DFT results

| crystal | symmetry | case | method | remark | highest optical phonon frequency at Γ [cm-1] | experiment |
|---|---|---|---|---|---|---|
| orthorhombic hafnium oxide | Pnma | - | PBEsol | without LO-TO splitting | 673 | HfO2 (P21/c): highest zone-centre phonon = 773 cm⁻¹ (Raman scattering) |
| orthorhombic MnIr₂ | Cmmm | +3.6% strain along the [010] axis, no transverse cell relaxation | SevenNet-l3i5 (machine-learned potential) | without LO-TO splitting | 237 | - |
| hexagonal La₂Pd₂SiAs | P-6m2 | external pressure of 2 GPa | HSE06 | without LO-TO splitting | 287 | - |
| ZrVS3Se | P3m1 | on the lattice of ZrSnS3Se | rVV10 | without LO-TO splitting | 306 | - |
| Nb3Ir5 | Amm2 | - | r²SCAN | without LO-TO splitting | 272 | - |
| trigonal Cu₃In₂ | P-3m1 | - | MACE-MPA-0 (machine-learned potential) | without LO-TO splitting | 178 | - |
| hexagonal TiSn | P6₃/mmc | - | HSE06 | without LO-TO splitting | 269 | - |
| trigonal Hf₂Ta₃VC₆ | P-3m1 | - | PBEsol | without LO-TO splitting | 715 | - |
| monoclinic AlGaTe₃ | Cc | under biaxial strain of +1% in the (100) plane | PBEsol | without LO-TO splitting | 329 | - |
| tetragonal CaPd₂PGe | I4mm | - | MACE-MPA-0 (machine-learned potential) | without LO-TO splitting | 262 | - |
| cubic MgTiIrGa | F-43m | - | PBEsol | without LO-TO splitting | 341 | - |
| orthorhombic Al₂PAsO₈ | Cmmm | constrained to the Al₂PSbO₈ lattice | PBEsol | without LO-TO splitting | 788 | - |
| rhombohedral CaHgSe₂ | R-3m | - | PBEsol | without LO-TO splitting | 180 | - |
| rhombohedral NaSc₂BiO₆ | R3 | - | optPBE-vdW | without LO-TO splitting | 630 | - |
| rhombohedral RaNiBr₆ | R-3m | - | SOGGA | without LO-TO splitting | 258 | - |
| Co3Cu | P4/mmm | - | LDA | without LO-TO splitting | 282 | - |
| rhombohedral KSnSb | R3m | - | PBEsol | without LO-TO splitting | 175 | - |
| rhombohedral Cs₂SN₂ | R-3m | - | PBEsol | without LO-TO splitting | 2201 | - |
| monoclinic PtI₂Br₂ | P2/m | - | rVV10 | without LO-TO splitting | 186 | - |
| monoclinic Hg₄SSe₂Te | C2/m | constrained to the Sn₄SSe₂Te lattice | PBEsol | without LO-TO splitting | 161 | - |
| tetragonal PdPt₃ | I4/mmm | - | MACE-MPA-0 (machine-learned potential) | without LO-TO splitting | 190 | - |
| triclinic YVS₄ | P-1 | external pressure of 3 GPa | r2SCAN+D3(BJ) | without LO-TO splitting | 553 | - |
| hexagonal CaRh₃GaGe | P-6m2 | - | PBEsol | without LO-TO splitting | 299 | - |
| EuGe2-type barium disilicide | - | under biaxial strain of -1.5% in the (10-10) plane | SevenNet-0 (machine-learned potential) | without LO-TO splitting | 270 | BaSi2 (orthorhombic, Pnma): highest zone-centre phonon = 486 cm⁻¹ (film, Raman microscopy) |
| CsYHgBr6 | P312 | - | r2SCAN+D3(BJ) | without LO-TO splitting | 199 | - |
| tetragonal Zr₄Hf₄SiGe₃ | I4mm | constrained to the Zr₄Ti₄SiGe₃ lattice | PBEsol | without LO-TO splitting | 378 | - |
| monoclinic Ba₂Cu₃AgO₄ | C2/m | -1% uniaxial deformation along [010] | r²SCAN | without LO-TO splitting | 619 | - |
| orthorhombic SrMg₂Ti₂O₇ | Imm2 | -2% uniaxial deformation along [100] | r²SCAN | without LO-TO splitting | 775 | - |
| monoclinic Sr₂Ag₃Al | Cm | - | PET-MAD-S 1.6 (machine-learned potential) | without LO-TO splitting | 235 | - |
| rhombohedral In₇PAs₆ | R3m | +1% uniaxial deformation along [11-20] | SevenNet-0+D3(BJ) (machine-learned potential) | without LO-TO splitting | 312 | - |
| trigonal Hf₂PtSe₆ | P-3m1 | constrained to the Hf₂PtS₆ lattice | r2SCAN+D3(BJ) | without LO-TO splitting | 256 | - |
| tetragonal BaAg₂SiSe₄ | I-42m | under biaxial strain of +1% in the (001) plane | PET-OMAD-S (machine-learned potential) | without LO-TO splitting | 397 | - |